PET-MAD-S 1.6 (machine-learned potential) run on CaMg2Sb2 (space group P-3m1) finished: V/N = 28 A^3/atom [measured: volume = 28.51 Å³/atom (diffraction)]